* ordered InAl0.5Ga0.5Te3 (space group P1): MACE-MPA-0 (machine-learned potential) atomic volume 36 Å³ per atom
* ordered Hg0.5Zn0.5Se (space group P3m1): DFT-PBE atomic volume 27 Å³ per atom
* RbFeGeO4 (space group Pnma): PBE+U atomic volume 19 Å³ per atom
* NbW3S8 (space group Pmm2), (010)-plane biaxial strain: +3.6%: PBE+D3(BJ) atomic volume 19 Å³ per atom
* TaNbC (space group P3m1), ε_[1-100] = +1.2%, uniaxial: DFT-PBE atomic volume 14 Å³ per atom
* PtTi3Si4 (space group Amm2): MACE-MPA-0 (machine-learned potential) atomic volume 14 Å³ per atom
* Mg2SiO4 (space group C2/m), at p = 7.5 GPa: rigid-ion Morse (force field) atomic volume 10 Å³ per atom; vs lab value: Mg2SiO4 (Pnma) at ambient pressure: volume 10.34 Å³/atom (diffraction)
* ordered Y3Sc0.5Ga0.5N4 (space group C2/m): DFT (LDA) atomic volume 13 Å³ per atom